{"formula": "BaMnSb", "sg": "P4/nmm", "xc": "SevenNet-0 (machine-learned potential)", "remark": "not the ground state", "volume [Å³ per atom]": 30.5}
{"formula": "orthorhombic AlGaScN3", "sg": "Imm2", "xc": "PET-OMAD-S (machine-learned potential)", "volume [Å³ per atom]": 9.7}
{"formula": "tetragonal GaSbSe4", "sg": "P-42c", "xc": "rVV10", "volume [Å³ per atom]": 32.6}
{"formula": "rhombohedral VTa2TiC3", "sg": "R3m", "xc": "DFT (r2SCAN)", "volume [Å³ per atom]": 11.5}
{"formula": "orthorhombic NiCoRhTi", "sg": "Pmmm", "xc": "r2SCAN+rVV10", "volume [Å³ per atom]": 12.4}
{"formula": "monoclinic CuScSe2", "sg": "C2/m", "xc": "DFT (r2SCAN)", "volume [Å³ per atom]": 20.8}
{"formula": "K2SrI4", "sg": "C2/m", "xc": "MS1", "volume [Å³ per atom]": 49.3}
{"formula": "monoclinic Cd2SrBaF8", "sg": "Cm", "xc": "SevenNet-l3i5 (machine-learned potential)", "volume [Å³ per atom]": 17.5}
{"formula": "tetragonal OsNaCsO4", "sg": "I-4", "case": "biaxially strained by -1% in the (100) plane", "xc": "AM05", "volume [Å³ per atom]": 23.7}
{"formula": "C15 NbCr2", "sg": "Fd-3m", "case": "-0.8% uniaxial strain along [001]", "lab value": "unstrained NbCr2 (Fd-3m): volume = 14.13 Å³/atom (diffraction)", "xc": "DFT-PBEsol", "volume [Å³ per atom]": 13.5}
{"formula": "monoclinic Ga4SrO7", "sg": "C2/c", "case": "-0.8% strain applied along the [001] axis", "lab value": "unstrained Ga4SrO7 (C2/c): volume = 14.11 Å³/atom (diffraction)", "xc": "DFT-PBEsol", "volume [Å³ per atom]": 14.2}
{"formula": "tetragonal Ni2RhTi", "sg": "I4/mmm", "xc": "SCAN+rVV10", "volume [Å³ per atom]": 12.2}
{"formula": "tetragonal Au2NbTaLa", "sg": "I-4m2", "xc": "DFT (r2SCAN)", "remark": "doubtful", "volume [Å³ per atom]": 21.9}
{"formula": "tetragonal sodium niobium oxide", "sg": "P4mm", "lab value": "NaNbO3 (Pbcm): volume = 11.92 Å³/atom (diffraction)", "xc": "DFT (LDA)", "volume [Å³ per atom]": 12.1}
{"formula": "rhombohedral BaAsO3", "sg": "R3m", "xc": "vdW-DF3-opt1", "volume [Å³ per atom]": 17.5}
{"formula": "monoclinic ZrAg2KCsS4", "sg": "P2", "case": "biaxially strained by +1.2% in the (010) plane", "xc": "DFT-PBEsol", "volume [Å³ per atom]": 27.4}
{"formula": "orthorhombic AuNb", "sg": "Pmma", "xc": "DFT (LDA)", "volume [Å³ per atom]": 16.6}
{"formula": "tetragonal KMg4SbBi2", "sg": "P4/mmm", "case": "+1.6% strain applied along the [001] axis", "xc": "LAK", "volume [Å³ per atom]": 32.7}
{"formula": "trigonal Hf2Se3S", "sg": "P-3m1", "xc": "r2SCAN+D3(BJ)", "volume [Å³ per atom]": 24.6}
{"formula": "tetragonal Pt2LaSi2", "sg": "I4/mmm", "xc": "BEEF-vdW", "volume [Å³ per atom]": 18.6}
{"formula": "trigonal Cu2CaBaSi2", "sg": "P-3m1", "xc": "MACE-MPA-0 (machine-learned potential)", "volume [Å³ per atom]": 22.7}
{"formula": "orthorhombic VLiMgO4", "sg": "Cmcm", "lab value": "volume = 10.80 Å³/atom (293 K, diffraction)", "xc": "DFT (r2SCAN)", "volume [Å³ per atom]": 10.7}
{"formula": "trigonal CdSbAs", "sg": "P3m1", "xc": "rev-vdW-DF2", "volume [Å³ per atom]": 26.1}
{"formula": "orthorhombic MnV2Hf", "sg": "Immm", "xc": "DFT (r2SCAN)", "volume [Å³ per atom]": 14.5}
{"formula": "GeSb3", "sg": "R-3m", "xc": "HISS", "volume [Å³ per atom]": 28.6}
{"formula": "tetragonal AlSr3", "sg": "P4/mmm", "xc": "PET-OMAD-S (machine-learned potential)", "volume [Å³ per atom]": 40.3}
{"formula": "K2CdThTe4", "sg": "P2/m", "xc": "PET-MAD-S 1.6+D3(BJ) (machine-learned potential)", "volume [Å³ per atom]": 35.3}
{"formula": "orthorhombic Ag5Zr", "sg": "Cmmm", "xc": "r2SCAN+rVV10", "volume [Å³ per atom]": 17.9}
{"formula": "tetragonal titanium orthosilicate", "sg": "I-4m2", "xc": "DFT (r2SCAN)", "volume [Å³ per atom]": 10.0}
{"formula": "tetragonal Pt2Mo2Ti3Hf", "sg": "I4mm", "case": "biaxially strained by +1.2% in the (110) plane", "xc": "DFT (r2SCAN)", "volume [Å³ per atom]": 16.4}
{"formula": "rhombohedral Mg4BeSSe4", "sg": "R3m", "xc": "DFT-PBEsol", "volume [Å³ per atom]": 23.5}
{"formula": "Ba2ScBiO6", "sg": "R-3", "case": "-2% biaxial strain in the (0001) plane", "xc": "DFT (r2SCAN)", "volume [Å³ per atom]": 14.4}